First-principles data

| formula | space group | case | theory | result | experiment |
|---|---|---|---|---|---|
| BaCaZr₂O₆ (barium calcium zirconium oxide) | Imm2 | - | rigid-ion Morse (force field) | atomic volume 14.0 Å3/atom | - |
| intermetallic Pt₅Ga₃ | Cmmm | - | DFT-PBE | atomic volume 15.3 Å3/atom | volume 14.74 Å³/atom (diffraction) |
| ZrCd3 | Pm-3m | - | DFT-PBEsol | bulk modulus B_0 91 GPa | - |
| ZrTi3O8 | Immm | +2% biaxial strain in the (001) plane | DFT-r2SCAN | hole effective mass m_h* harmonically averaged over directions 2.109 m₀; ΔE vs. the undeformed cell 15.87 meV/atom; average of the two in-plane principal stresses (tension taken as positive) 11.43 GPa | - |